Simulation summary

r2SCAN+D4 run on cotunnite-type BaI2 finished: unit-cell edge length a = 8.928 Å, unit cell dimension b = 5.318 Å, c = 10.730 Å; vs experiment: a = 8.922, b = 5.304, c = 10.695 Å (quoted from Brackett et al., on the paper's own axes)